Relaxed structures from a DFT study of Si on O's site in BeO (P63mc)

They can include metastable forms and reference structures, such as a clean host or a free molecule. Learned potentials proposed many of the starting structures, and made any amorphous part.

A periodic cell (Be52O51Si, charge +6), relaxed in r2SCAN with forces of up to 0.15 eV/Å left:
104
Lattice="6.7271 6.991 0 -2.6908 9.3213 0 4.0363 2.3303 8.741" pbc="T T T"
Be 1.453 3.904 0.045
Be 0.038 6.181 0.037
Be 2.712 6.172 0.033
Be 1.371 8.505 0.031
Be 2.688 10.863 0.034
Be 1.381 13.162 0.029
Be 4.057 13.158 0.032
Si 0.07 1.446 0.098
Be 5.383 6.054 0.052
Be 3.974 8.506 0.081
Be 0.144 10.868 0.051
Be 5.332 10.983 0.202
O 1.365 3.834 1.687
O 0.021 6.19 1.691
O 2.715 6.175 1.71
O 5.403 6.166 1.7
O 6.796 8.435 1.724
O 1.372 8.503 1.684
O 4.088 8.513 1.682
O 0.034 10.826 1.688
O 2.729 10.812 1.669
O 5.392 10.861 1.747
O 1.379 13.171 1.715
O 4.053 13.166 1.684
Be 2.737 3.103 2.213
Be 1.378 5.379 2.212
Be 4.013 5.392 2.199
Be 2.75 7.739 2.219
Be 1.4 10.039 2.246
Be 2.708 12.33 2.213
Be 0.346 7.555 2.337
Be 5.333 7.695 2.289
Be 4.049 10.062 2.276
Be 6.735 10.218 2.309
Be 5.396 12.434 2.269
Be 3.762 14.523 2.325
Be 1.453 1.088 2.421
O 0.036 7.737 3.843
O 4.099 14.726 3.814
O 2.7 3.052 3.864
O 1.348 5.4 3.867
O 2.717 7.731 3.862
O 8.104 7.732 3.882
O 5.423 7.765 3.859
O 1.383 10.06 3.893
O 4.052 10.059 3.906
O 6.757 10.069 3.879
O 2.711 12.375 3.894
O 5.392 12.396 3.879
O 4.077 5.402 3.985
Be 4.042 3.759 4.27
Be 2.624 6.222 4.306
Be 1.36 3.849 4.388
Be 5.574 6.285 4.354
Be 1.387 8.517 4.422
Be 4.056 8.513 4.42
Be 0.051 10.811 4.418
Be 2.723 10.813 4.408
Be 5.396 10.847 4.42
Be 4.078 13.151 4.411
Be 6.704 13.169 4.393
Be 5.442 15.492 4.404
Be 6.74 8.544 4.456
Be 4.185 5.464 5.646
O 5.473 6.209 5.977
O 4.034 13.182 6.047
O 6.681 13.193 6.027
O 5.409 15.498 6.041
O 6.739 17.802 6.046
O 3.988 3.915 6.107
O 2.732 6.138 6.061
O 1.374 8.481 6.057
O 4.062 8.486 6.055
O 6.752 8.518 6.07
O 5.418 10.843 6.056
O 8.105 10.848 6.063
O 2.7 10.852 6.182
Be 2.655 2.973 6.455
Be 1.301 9.997 6.544
Be 4.149 10.011 6.539
Be 7.877 12.39 6.466
Be 2.719 12.451 6.452
Be 5.413 7.735 6.595
Be 8.063 7.704 6.589
Be 2.726 7.768 6.611
Be 6.73 10.044 6.607
Be 5.368 12.386 6.581
Be 4.082 14.731 6.582
Be 6.732 14.733 6.59
Be 2.948 5.097 7.215
Be 2.737 10.747 8.089
O 8.234 12.356 8.149
O 6.749 5.39 8.245
O 5.405 7.718 8.244
O 8.096 7.721 8.249
O 4.088 10.045 8.221
O 5.429 12.386 8.236
O 6.76 14.71 8.245
O 8.086 17.041 8.239
O 2.723 7.731 8.261
O 6.763 10.061 8.254
O 9.477 10.055 8.25
O 2.741 12.373 8.252
O 4.016 5.343 8.356

A periodic cell (Be52O51Si, charge +5, atomic moments summing to 0.4 μB), relaxed in r2SCAN with forces of up to 0.12 eV/Å left:
104
Lattice="6.7271 6.991 0 -2.6908 9.3213 0 4.0363 2.3303 8.741" pbc="T T T"
Be 0.044 6.176 0.041
Be 2.716 6.173 0.038
Be 1.375 8.506 0.034
Be 2.69 10.867 0.032
Be 1.378 13.163 0.033
Be 4.056 13.156 0.036
Si 0.068 1.449 0.106
Be 1.455 3.907 0.051
Be 5.385 6.055 0.061
Be 3.972 8.504 0.08
Be 0.143 10.87 0.057
Be 5.339 10.978 0.197
O 1.365 3.84 1.684
O 0.024 6.187 1.69
O 2.722 6.172 1.709
O 5.402 6.169 1.7
O 1.376 8.504 1.679
O 4.077 8.513 1.678
O 6.783 8.462 1.729
O 0.031 10.822 1.682
O 2.734 10.823 1.66
O 5.399 10.854 1.741
O 1.37 13.166 1.707
O 4.061 13.173 1.68
Be 2.717 3.073 2.215
Be 1.371 5.396 2.213
Be 4.035 5.385 2.197
Be 2.725 7.734 2.222
Be 1.4 10.044 2.231
Be 2.718 12.362 2.208
Be 0.197 7.644 2.279
Be 5.329 7.698 2.281
Be -1.229 10.139 2.335
Be 4.05 10.064 2.267
Be 6.75 10.178 2.303
Be 5.399 12.429 2.262
Be 3.94 14.628 2.259
O 4.098 14.723 3.825
O 2.699 3.053 3.867
O 1.349 5.4 3.869
O 0.038 7.736 3.85
O 2.719 7.732 3.866
O 8.103 7.726 3.875
O 5.421 7.764 3.855
O 1.378 10.057 3.869
O 4.055 10.058 3.887
O 6.755 10.071 3.883
O 2.71 12.384 3.872
O 5.39 12.396 3.876
O 4.076 5.402 3.987
Be 4.045 3.755 4.262
Be 2.625 6.223 4.301
Be 5.574 6.277 4.338
Be 1.358 3.847 4.38
Be 1.381 8.52 4.413
Be 4.057 8.522 4.421
Be 6.757 8.538 4.435
Be 0.042 10.804 4.398
Be 2.719 10.818 4.402
Be 5.39 10.845 4.42
Be 4.066 13.159 4.399
Be 6.705 13.178 4.38
Be 5.439 15.491 4.404
Be 4.189 5.459 5.644
O 5.47 6.214 5.975
O 4.025 13.177 6.05
O 6.681 13.197 6.025
O 5.407 15.497 6.046
O 6.749 17.799 6.046
O 3.985 3.915 6.114
O 2.731 6.136 6.061
O 1.38 8.492 6.061
O 4.058 8.5 6.06
O 6.756 8.519 6.063
O 5.402 10.843 6.062
O 8.1 10.849 6.061
O 2.699 10.853 6.073
Be 2.657 2.969 6.443
Be 2.726 12.395 6.479
Be 7.88 12.394 6.46
Be 5.411 7.746 6.586
Be 8.075 7.706 6.584
Be 2.726 7.775 6.609
Be 1.366 10.035 6.56
Be 6.715 10.043 6.599
Be 4.076 10.053 6.559
Be 5.362 12.388 6.574
Be 4.076 14.727 6.577
Be 6.738 14.745 6.585
Be 2.953 5.078 7.201
O 8.232 12.355 8.145
O 6.746 5.39 8.243
O 5.408 7.72 8.241
O 8.099 7.723 8.248
O 4.073 10.054 8.241
O 6.761 10.06 8.248
O 9.474 10.062 8.248
O 5.43 12.389 8.232
O 6.761 14.713 8.241
O 4.016 5.343 8.347
O 2.725 7.728 8.258
O 2.735 12.364 8.257
O 8.1 17.049 8.255
Be 2.742 10.734 8.608

A periodic cell (Be52O51Si, charge +2), relaxed in r2SCAN with forces of up to 0.16 eV/Å left:
104
Lattice="6.7271 6.991 0 -2.6908 9.3213 0 4.0363 2.3303 8.741" pbc="T T T"
Be -0.014 6.208 0.021
Be 2.674 6.21 0.007
Be -1.377 8.512 0.038
Be 1.321 8.54 0.021
Be 2.702 10.873 0.021
Be 1.352 13.199 0.025
Be 4.035 13.19 0.021
Be 1.378 3.898 0.059
Be 0.059 10.902 0.056
Be 5.355 10.858 0.064
Si 0.122 1.62 1.069
O 3.954 8.548 1.636
O 4.059 3.884 1.695
O 1.437 4.006 1.704
O 5.325 6.143 1.66
O -0.003 6.241 1.671
O 2.702 6.24 1.676
O 1.334 8.549 1.671
O -1.352 8.617 1.682
O 0.17 10.894 1.694
O 2.762 10.881 1.67
O 5.442 10.863 1.718
O 4.059 13.216 1.671
Be 5.221 7.685 2.109
Be 2.734 3.122 2.215
Be 4.011 5.415 2.185
Be 1.369 5.527 2.206
Be 0.01 7.779 2.213
Be 2.662 7.784 2.192
Be 1.456 10.091 2.21
Be 4.069 10.081 2.217
Be 2.725 12.425 2.193
Be 5.387 12.467 2.222
Be 4.028 14.775 2.197
Be -1.048 10.106 2.336
Be 6.862 10.389 2.36
O 1.335 5.466 3.849
O 2.69 7.778 3.844
O 5.392 7.779 3.78
O 4.053 14.763 3.841
O 2.698 3.105 3.88
O 0.006 7.778 3.858
O 8.11 7.767 3.88
O 1.377 10.091 3.858
O 4.052 10.094 3.86
O 6.746 10.131 3.886
O 2.703 12.424 3.871
O 5.383 12.438 3.864
O 4.035 5.43 3.966
Be 4.046 3.828 4.298
Be 5.46 6.264 4.324
Be 1.347 3.923 4.393
Be 2.622 6.268 4.351
Be 1.352 8.547 4.404
Be 4.043 8.548 4.375
Be 6.736 8.553 4.356
Be 0.036 10.848 4.393
Be 2.712 10.851 4.381
Be 5.369 10.888 4.409
Be 4.054 13.216 4.376
Be 6.716 13.222 4.402
Be 5.398 15.523 4.405
Be 4.042 5.503 5.933
O 2.673 6.219 6.016
O 5.405 6.228 6
O 4.036 8.534 6.032
O 6.715 8.538 6.017
O 2.685 10.872 6.048
O 5.351 10.877 6.044
O 8.02 10.89 5.996
O 4.03 13.202 6.048
O 6.722 13.204 6.047
O 5.369 15.511 6.045
O 6.714 17.805 6.001
O 4.03 3.884 6.11
O 1.349 8.533 6.053
Be 9.208 9.97 6.433
Be 2.772 12.376 6.474
Be 8.039 7.728 6.564
Be 2.694 7.767 6.586
Be 5.374 7.775 6.575
Be 1.337 10.071 6.578
Be 4.031 10.078 6.58
Be 6.675 10.089 6.561
Be 5.394 12.422 6.582
Be 8.055 12.431 6.574
Be 4.039 14.755 6.586
Be 6.724 14.751 6.584
Be 3.868 3.889 7.703
O 9.283 10.031 8.012
O 6.711 5.428 8.241
O 2.696 7.727 8.236
O 5.357 7.742 8.222
O 8.039 7.74 8.212
O 4.001 10.103 8.229
O 6.677 10.085 8.204
O 5.371 12.425 8.224
O 8.08 12.416 8.218
O 6.726 14.752 8.234
O 8.057 17.085 8.228
O 2.574 12.473 8.319
O 4.021 5.257 8.501
Be 9.379 8.514 8.727
Be 8.016 10.861 8.722

A periodic cell (Be52O51Si, charge -1, atomic moments summing to 0.7 μB), relaxed in r2SCAN with forces of up to 0.29 eV/Å left:
104
Lattice="6.7271 6.991 0 -2.6908 9.3213 0 4.0363 2.3303 8.741" pbc="T T T"
Be -1.332 8.558 0.007
Be -0.007 10.849 0.005
Be 2.708 10.87 0.012
Be 5.4 10.884 0.006
Be 1.332 13.194 0.005
Be 4.035 13.225 0.013
Si 6.756 8.556 1.631
O 1.359 3.944 1.656
O 4.016 3.854 1.656
O 0.023 6.193 1.657
O 2.688 6.219 1.657
O 5.306 6.165 1.657
O -1.26 8.413 1.658
O 1.339 8.529 1.657
O 3.935 8.534 1.656
O 0.102 10.835 1.66
O 2.718 10.877 1.656
O 5.313 11.031 1.654
O 4.002 13.252 1.657
Be 2.658 3.064 2.186
Be 3.999 5.385 2.183
Be 1.366 5.452 2.186
Be 0.038 7.706 2.194
Be 2.644 7.766 2.187
Be 1.409 10.087 2.186
Be 4.075 10.099 2.186
Be 2.689 12.429 2.18
Be 5.342 12.515 2.188
Be 4.029 14.81 2.186
Be 5.108 7.647 2.342
Be -1.122 9.896 2.311
Be 6.636 10.388 2.312
O 2.682 3.087 3.843
O 4.02 5.416 3.84
O 1.355 5.454 3.838
O 2.673 7.769 3.843
O 1.382 10.083 3.837
O 4.055 10.096 3.846
O 2.692 12.428 3.835
O 5.375 12.466 3.845
O 4.036 14.776 3.84
O 0.021 7.744 3.855
O 5.271 7.71 3.933
O 8.196 7.683 3.946
O 6.719 10.234 3.937
Be 6.74 8.545 4.051
Be 1.357 3.91 4.396
Be 4.026 3.87 4.356
Be 2.684 6.223 4.368
Be 5.378 6.19 4.4
Be 1.345 8.54 4.39
Be 4.007 8.553 4.419
Be 0.039 10.855 4.4
Be 2.708 10.863 4.355
Be 5.364 10.911 4.418
Be 4.038 13.227 4.359
Be 6.736 13.202 4.389
Be 5.4 15.5 4.428
O 4.04 3.881 5.998
O 2.682 6.233 5.997
O 5.403 6.207 6.014
O 1.34 8.549 6.037
O 6.735 8.547 6.01
O 9.439 8.535 6.022
O 4.024 8.552 6.046
O 2.697 10.855 5.989
O 5.366 10.891 6.047
O 8.079 10.896 6.018
O 4.057 13.212 5.991
O 6.738 13.201 6.036
O 5.385 15.507 6.061
Be 2.667 3.09 6.505
Be 4.04 5.477 6.492
Be 5.409 7.781 6.531
Be 8.058 7.772 6.534
Be 6.73 10.08 6.529
Be 2.732 12.406 6.481
Be 2.687 7.776 6.571
Be 1.351 10.105 6.568
Be 4.036 10.099 6.57
Be 5.389 12.433 6.572
Be 8.085 12.43 6.569
Be 4.034 14.746 6.571
Be 6.731 14.753 6.581
O 4.034 5.521 8.069
O 9.362 10.066 8.094
O 2.773 12.382 8.06
O 6.715 5.42 8.217
O 2.685 7.792 8.206
O 5.388 7.776 8.197
O 8.062 7.751 8.204
O 4.05 10.092 8.202
O 6.723 10.091 8.194
O 5.406 12.425 8.21
O 8.091 12.427 8.216
O 6.732 14.757 8.223
O 8.074 17.105 8.216
Be 4.055 3.892 8.418
Be 5.361 6.211 8.733
Be 4.044 8.546 8.737
Be 6.726 8.543 8.729
Be 9.404 8.562 8.734
Be 5.391 10.868 8.737
Be 8.082 10.862 8.735

A periodic cell (Be52O51Si, charge +1, atomic moments summing to 0.6 μB), relaxed in r2SCAN with forces of up to 0.18 eV/Å left:
104
Lattice="6.7271 6.991 0 -2.6908 9.3213 0 4.0363 2.3303 8.741" pbc="T T T"
Be 2.704 10.877 0.002
Be 1.339 13.19 0
Be 4.029 13.217 0.001
Si 6.734 8.546 1.558
O 1.361 3.937 1.662
O 4.024 3.865 1.657
O 0.008 6.207 1.65
O 2.693 6.222 1.655
O 5.34 6.177 1.66
O -1.298 8.481 1.656
O 1.342 8.535 1.651
O 3.98 8.54 1.657
O 0.071 10.849 1.662
O 2.714 10.876 1.656
O 5.354 10.955 1.655
O 4.018 13.229 1.655
Be 2.689 3.09 2.194
Be 3.997 5.384 2.191
Be 1.365 5.487 2.194
Be 0.033 7.719 2.194
Be 2.641 7.768 2.194
Be 1.416 10.085 2.189
Be 4.044 10.109 2.197
Be 2.69 12.428 2.186
Be 5.351 12.495 2.188
Be 4.033 14.764 2.195
Be -1.025 9.893 2.334
Be 6.702 10.48 2.343
Be 5.057 7.595 2.358
O 2.685 3.097 3.844
O 1.35 5.442 3.837
O 4.031 5.422 3.845
O 0.004 7.76 3.846
O 2.685 7.77 3.841
O 1.359 10.092 3.834
O 4.05 10.094 3.842
O 2.691 12.427 3.84
O 5.379 12.442 3.837
O 4.036 14.768 3.837
O 5.335 7.743 3.903
O 8.116 7.735 3.892
O 6.722 10.15 3.893
Be 1.361 3.903 4.399
Be 4.036 3.871 4.367
Be 2.685 6.222 4.37
Be 5.386 6.189 4.402
Be 1.343 8.543 4.384
Be 6.727 8.545 4.375
Be 4.011 8.557 4.418
Be 0.028 10.87 4.399
Be 2.7 10.865 4.363
Be 5.358 10.899 4.415
Be 4.04 13.215 4.364
Be 6.73 13.205 4.384
Be 5.384 15.503 4.418
O 4.038 3.882 6.038
O 2.682 6.232 6.001
O 5.395 6.214 6.016
O 1.34 8.548 6.027
O 4.029 8.545 6.039
O 6.731 8.547 6.024
O 9.423 8.53 6.017
O 2.697 10.855 5.997
O 5.372 10.883 6.037
O 8.067 10.888 6.017
O 4.057 13.208 5.999
O 6.735 13.204 6.027
O 5.383 15.52 6.044
Be 2.647 3.079 6.492
Be 4.033 5.494 6.489
Be 2.748 12.394 6.478
Be 2.681 7.779 6.564
Be 5.386 7.772 6.557
Be 8.07 7.756 6.558
Be 1.351 10.096 6.557
Be 4.038 10.092 6.566
Be 6.721 10.1 6.556
Be 5.395 12.433 6.564
Be 8.077 12.436 6.559
Be 4.038 14.749 6.562
Be 6.732 14.754 6.57
O 4.034 5.502 8.108
O 9.371 10.067 8.116
O 2.755 12.39 8.098
Be 4.054 3.884 8.214
O 6.717 5.42 8.212
O 2.683 7.784 8.208
O 5.387 7.771 8.207
O 8.065 7.752 8.209
O 4.045 10.091 8.204
O 6.725 10.093 8.204
O 5.402 12.428 8.21
O 8.086 12.426 8.211
O 6.729 14.758 8.216
O 8.073 17.102 8.211
Be 5.382 6.221 8.722
Be 4.038 8.545 8.73
Be 6.728 8.542 8.733
Be 9.403 8.536 8.721
Be 2.707 10.862 8.721
Be 5.385 10.872 8.731
Be 8.063 10.871 8.721
Be 4.054 13.19 8.726
Be 9.415 13.228 8.723

A periodic cell (Be52O51Si, charge +1, atomic moments summing to 1.9 μB), relaxed in r2SCAN with forces of up to 0.27 eV/Å left:
104
Lattice="6.7271 6.991 0 -2.6908 9.3213 0 4.0363 2.3303 8.741" pbc="T T T"
Be 2.704 10.878 0.005
Be 1.342 13.193 0.001
Be 4.031 13.213 0.005
Si 6.737 8.549 1.547
O 1.375 3.944 1.659
O 4.026 3.86 1.657
O 0.013 6.203 1.655
O 2.696 6.226 1.657
O 5.326 6.161 1.659
O -1.301 8.484 1.657
O 1.334 8.539 1.654
O 3.965 8.538 1.655
O 0.074 10.854 1.66
O 2.719 10.877 1.658
O 5.364 10.953 1.656
O 4.021 13.228 1.657
Be 2.696 3.094 2.199
Be 4 5.378 2.191
Be 1.375 5.481 2.19
Be 0.028 7.717 2.194
Be 2.637 7.771 2.192
Be 1.415 10.092 2.188
Be 4.049 10.107 2.197
Be 2.691 12.428 2.188
Be 5.352 12.492 2.189
Be 4.026 14.764 2.196
Be 5.066 7.591 2.328
Be -1.035 9.912 2.328
Be 6.727 10.458 2.327
O 1.349 5.445 3.837
O 0.004 7.758 3.845
O 2.683 7.773 3.839
O 1.359 10.091 3.835
O 4.048 10.096 3.841
O 2.692 12.428 3.847
O 5.382 12.439 3.837
O 4.036 14.766 3.839
O 2.688 3.098 3.855
O 4.029 5.424 3.85
O 5.334 7.743 3.892
O 8.118 7.735 3.892
O 6.727 10.15 3.891
Be 1.36 3.905 4.398
Be 4.037 3.875 4.367
Be 2.683 6.226 4.369
Be 5.387 6.192 4.398
Be 1.341 8.542 4.385
Be 6.728 8.544 4.367
Be 4.012 8.558 4.411
Be 0.028 10.868 4.398
Be 2.699 10.865 4.362
Be 5.361 10.895 4.41
Be 4.043 13.212 4.364
Be 6.73 13.203 4.386
Be 5.385 15.503 4.414
O 2.681 6.23 6.004
O 5.397 6.214 6.018
O 1.341 8.547 6.028
O 4.031 8.546 6.038
O 6.731 8.547 6.017
O 9.423 8.53 6.019
O 2.694 10.857 6.001
O 5.371 10.882 6.037
O 8.067 10.887 6.018
O 4.054 13.208 6.002
O 6.735 13.205 6.029
O 5.382 15.519 6.042
O 4.037 3.882 6.059
Be 2.636 3.073 6.495
Be 4.034 5.505 6.489
Be 2.753 12.391 6.481
Be 2.682 7.779 6.563
Be 5.387 7.775 6.554
Be 8.068 7.753 6.556
Be 1.349 10.093 6.561
Be 4.037 10.093 6.566
Be 6.718 10.1 6.553
Be 5.395 12.432 6.563
Be 8.075 12.437 6.561
Be 4.041 14.75 6.566
Be 6.731 14.755 6.57
O 4.035 5.497 8.119
O 9.369 10.069 8.123
O 2.747 12.394 8.114
Be 4.042 3.883 8.163
O 6.719 5.423 8.217
O 2.685 7.782 8.207
O 5.387 7.774 8.202
O 8.062 7.754 8.205
O 4.041 10.091 8.207
O 6.72 10.095 8.2
O 5.401 12.427 8.209
O 8.086 12.427 8.213
O 6.73 14.758 8.216
O 8.07 17.1 8.214
Be 5.389 6.23 8.727
Be 4.039 8.543 8.735
Be 6.727 8.546 8.735
Be 9.399 8.528 8.728
Be 2.703 10.859 8.729
Be 5.381 10.872 8.735
Be 8.054 10.873 8.726
Be 4.059 13.194 8.731
Be 9.414 13.229 8.73

A periodic cell (Be112O111Si, charge +1, atomic moments summing to 1.9 μB), relaxed in r2SCAN:
224
Lattice="-1.3454 11.6517 -4.3705 -9.4179 6.991 4.3705 9.4179 -2.3303 8.741" pbc="T T T"
O -1.346 8.541 -2.72
O -2.745 10.809 -2.717
O 0.055 10.809 -2.717
O -4.12 13.191 -2.716
Be -1.345 10.082 -2.173
Be -3.016 12.24 -2.042
O -0.001 3.17 -0.634
O -1.348 5.453 -0.542
O -2.693 7.773 -0.539
O 0.002 7.774 -0.537
O -4.048 10.087 -0.531
O -1.346 10.101 -0.527
O 1.356 10.088 -0.533
O -5.397 12.424 -0.531
O -2.741 12.398 -0.476
O -6.723 14.755 -0.538
Be -1.353 3.909 -0.019
Be -2.696 6.224 -0.006
Be 0 6.227 -0.005
Be -4.04 8.536 0.001
Be -1.346 8.541 0.001
Be 1.352 8.538 0.004
Be -2.699 10.84 0.041
Be 0.008 10.841 0.04
Be -5.39 10.87 0.004
Be 2.699 10.87 0.004
Be -6.737 13.205 0
Be -4.069 13.215 0.04
Be -8.068 15.525 -0.008
Be -9.401 17.847 -0.02
Si 0 1.554 1.536
O -5.383 6.214 1.647
O -2.706 6.242 1.647
O 2.708 6.241 1.649
O -4.036 8.55 1.649
O -6.708 8.551 1.625
O 4.04 8.553 1.648
O -8.058 10.889 1.623
O -9.42 13.205 1.646
O -6.723 13.202 1.648
O -1.346 13.203 1.64
O -8.058 15.508 1.646
O -5.379 15.53 1.649
O -4.039 3.886 1.652
O -1.374 3.965 1.654
O 1.374 3.967 1.655
O 0 6.239 1.654
O -1.346 8.55 1.651
O 1.349 8.551 1.653
O -5.381 10.876 1.653
O -2.693 10.866 1.669
O -0.003 10.866 1.668
O 2.687 10.877 1.651
O -4.044 13.206 1.667
Be -2.704 3.116 2.197
Be 2.703 3.115 2.199
Be -4.04 5.442 2.183
Be 4.041 5.439 2.184
Be -1.376 5.513 2.188
Be 1.377 5.513 2.19
Be -5.369 7.766 2.177
Be -2.695 7.785 2.186
Be 0.001 7.788 2.189
Be 2.699 7.785 2.187
Be -6.723 10.102 2.175
Be -4.042 10.097 2.195
Be -1.348 10.094 2.203
Be 1.346 10.099 2.194
Be 4.024 10.101 2.179
Be -8.069 12.441 2.176
Be -5.386 12.425 2.194
Be -2.691 12.426 2.19
Be 0 12.426 2.19
Be -6.717 14.746 2.184
Be -9.417 14.754 2.182
Be -4.042 14.757 2.197
Be -8.024 17.025 2.187
Be 1.671 0.588 2.328
Be 0 3.484 2.329
O -8.019 7.736 3.737
O 4.052 0.774 3.84
O -2.688 3.105 3.843
O 2.688 3.104 3.845
O 5.382 3.107 3.835
O -6.717 5.428 3.828
O -4.03 5.437 3.833
O 4.031 5.435 3.833
O -1.348 5.453 3.84
O 1.348 5.452 3.842
O -5.369 7.764 3.829
O -2.687 7.773 3.835
O 0.001 7.774 3.838
O 2.689 7.771 3.837
O 5.372 7.758 3.828
Be -9.418 8.545 3.779
O -6.736 10.094 3.837
O -4.041 10.098 3.841
O -1.349 10.098 3.845
O 1.341 10.099 3.837
O 4.025 10.097 3.83
O -8.07 12.443 3.829
O -5.385 12.425 3.841
O -2.691 12.428 3.836
O -0.001 12.428 3.836
O -6.722 14.759 3.834
O -4.04 14.754 3.836
O 1.396 0.747 3.894
O 0 3.166 3.896
Be 0 1.553 4.365
Be 2.724 1.562 4.411
Be 5.392 1.557 4.372
Be -4.04 3.886 4.37
Be -1.371 3.908 4.411
Be 1.371 3.908 4.411
Be 4.042 3.885 4.37
Be -5.372 6.209 4.364
Be -2.693 6.224 4.374
Be 0 6.227 4.379
Be 2.695 6.222 4.374
Be 5.376 6.204 4.363
Be -6.704 8.539 4.352
Be -4.026 8.547 4.366
Be -1.343 8.548 4.373
Be 1.343 8.549 4.372
Be 4.029 8.542 4.364
Be 6.711 8.526 4.35
Be -8.066 10.9 4.352
Be -5.382 10.876 4.374
Be -2.693 10.876 4.372
Be -0.004 10.876 4.371
Be 2.679 10.874 4.368
Be 5.359 10.871 4.352
Be -6.721 13.214 4.368
Be -4.037 13.2 4.37
Be -1.346 13.201 4.369
Be 1.346 13.2 4.369
Be -5.38 15.535 4.369
Be -2.692 15.521 4.352
O 6.708 -0.768 5.994
O 2.698 1.555 6.038
O 5.383 1.553 6.022
O -1.353 3.888 6.04
O 1.354 3.888 6.04
O 4.036 3.875 6.019
O 6.724 3.886 6.017
O -5.362 6.204 6.022
O -2.685 6.215 6.023
O 0.001 6.214 6.028
O 2.688 6.21 6.023
O 5.366 6.188 6.015
O -6.643 8.53 6.025
O -4.007 8.547 6.016
O -1.338 8.546 6.022
O 1.339 8.543 6.022
O 4.019 8.534 6.021
O -5.38 10.874 6.024
O -2.692 10.877 6.02
O -0.01 10.878 6.019
O 2.661 10.875 6.018
O -4.036 13.201 6.019
O -1.347 13.204 6.02
O 1.345 13.202 6.018
O -2.695 15.516 5.995
Be 6.724 0.781 6.544
Be 8.066 3.12 6.545
Be -4.044 14.748 6.546
Be -1.346 14.751 6.543
Be 4.041 0.776 6.564
Be 0.001 3.104 6.554
Be 2.699 3.105 6.568
Be 5.383 3.106 6.554
Be -4.022 5.428 6.554
Be -1.344 5.442 6.562
Be 1.345 5.44 6.563
Be 4.028 5.419 6.552
Be 6.724 5.432 6.551
Be 5.334 7.704 6.558
Be -5.301 7.759 6.559
Be -2.673 7.771 6.551
Be -0.001 7.769 6.555
Be 2.677 7.761 6.552
Be -4.029 10.102 6.555
Be -1.349 10.103 6.551
Be 1.323 10.1 6.551
Be 3.957 10.088 6.558
Be -2.69 12.427 6.553
Be -0.002 12.428 6.553
Be 2.684 12.429 6.553
O 8.019 -1.585 8.106
O 4.041 0.775 8.211
O 6.735 0.774 8.207
O 0 3.1 8.196
O 2.696 3.102 8.208
O 5.385 3.106 8.206
O -4.034 5.433 8.201
O -1.342 5.438 8.214
O 1.343 5.438 8.216
O 4.037 5.43 8.2
O -2.688 7.771 8.197
O 0 7.766 8.212
O 2.689 7.767 8.198
O -1.348 10.105 8.2
O 1.339 10.103 8.199
O -2.691 12.432 8.204
O -0.001 12.432 8.205
O -1.345 14.766 8.206
Be 5.382 1.555 8.742
Be 1.347 3.869 8.722
Be 4.038 3.88 8.738
Be -2.699 6.221 8.722
Be 0 6.215 8.729
Be 2.702 6.216 8.722
Be -1.353 8.556 8.719
Be 1.352 8.553 8.72
Be -2.692 10.879 8.736
Be -0.004 10.878 8.735
Be -1.346 13.203 8.739
O 1.349 3.864 10.365
O 0.001 6.215 10.426
O -1.359 8.559 10.364
Be -1.408 5.401 10.839
Be 1.408 5.4 10.84
Be 0 7.841 10.84
Be 2.698 3.095 10.917

A periodic cell (Be52O51Si, charge +3, atomic moments summing to 0.6 μB), relaxed in r2SCAN with forces of up to 0.30 eV/Å left:
104
Lattice="6.7271 6.991 0 -2.6908 9.3213 0 4.0363 2.3303 8.741" pbc="T T T"
Be 0.007 6.197 0.021
Be 2.695 6.203 0.024
Be 5.403 6.164 0.047
Be 1.341 8.535 0.01
Be 3.962 8.577 0.049
Be 2.687 10.884 0.022
Be 1.359 13.206 0.018
Be 4.037 13.2 0.015
Be 1.395 3.878 0.061
Be 5.329 10.906 0.056
Si 6.544 8.616 0.969
O -1.332 8.524 1.641
O 1.325 3.879 1.721
O 4.02 3.892 1.696
O -0.003 6.21 1.671
O 2.685 6.21 1.692
O 5.353 6.241 1.713
O 1.318 8.543 1.658
O 3.935 8.552 1.69
O 0.029 10.873 1.651
O 2.691 10.885 1.671
O 5.338 10.941 1.705
O 4.017 13.237 1.666
Be 2.685 3.087 2.21
Be 4.001 5.416 2.203
Be 1.341 5.476 2.211
Be 0.005 7.749 2.203
Be 2.605 7.772 2.213
Be -1.188 10.003 2.209
Be 1.371 10.091 2.191
Be 4.002 10.12 2.238
Be 2.696 12.429 2.186
Be 5.348 12.505 2.215
Be 4.044 14.772 2.204
Be 5.078 7.689 2.36
Be 6.669 10.444 2.386
O 8.063 7.77 3.813
O 1.337 10.091 3.84
O 4.052 14.768 3.838
O 2.686 3.099 3.883
O 1.328 5.44 3.85
O -0.004 7.768 3.853
O 2.672 7.774 3.854
O 5.356 7.774 3.879
O 4.034 10.091 3.865
O 6.714 10.124 3.892
O 2.699 12.421 3.855
O 5.381 12.433 3.853
O 4.034 5.43 3.965
Be 4.055 3.826 4.254
Be 1.331 3.911 4.391
Be 5.469 6.239 4.365
Be 2.603 6.263 4.353
Be 1.327 8.548 4.398
Be 4.004 8.56 4.431
Be 6.727 8.551 4.385
Be -0.001 10.835 4.355
Be 2.686 10.842 4.359
Be 5.344 10.892 4.431
Be 4.063 13.217 4.359
Be 6.71 13.218 4.401
Be 5.394 15.529 4.393
Be 4.033 5.51 5.907
O 2.674 6.219 6.016
O 5.405 6.204 6.017
O 1.348 8.54 6.046
O 6.731 8.535 6.036
O 9.418 8.532 6.028
O 2.708 10.824 5.998
O 8.071 10.874 6.045
O 4.088 13.209 5.997
O 6.747 13.203 6.046
O 5.388 15.538 6.04
O 4.031 3.881 6.08
O 4.041 8.519 6.053
O 5.381 10.869 6.054
Be 2.615 3.053 6.284
Be 2.912 12.295 6.442
Be 2.69 7.772 6.585
Be 5.386 7.759 6.587
Be 8.063 7.751 6.581
Be 1.356 10.072 6.569
Be 4.059 10.055 6.579
Be 6.709 10.078 6.58
Be 5.43 12.424 6.576
Be 8.069 12.438 6.588
Be 4.066 14.753 6.572
Be 6.733 14.759 6.58
Be 4.167 3.907 7.622
O 2.764 12.399 8.063
O 6.732 5.433 8.229
O 2.701 7.738 8.229
O 5.385 7.723 8.239
O 8.096 7.786 8.239
O 4.048 10.072 8.215
O 6.747 10.082 8.226
O 5.403 12.42 8.219
O 8.09 12.419 8.238
O 6.73 14.759 8.234
O 8.079 17.093 8.222
O 9.584 10.168 8.401
O 4.055 5.247 8.502
Be 2.714 10.836 8.727
Be 4.086 13.205 8.732
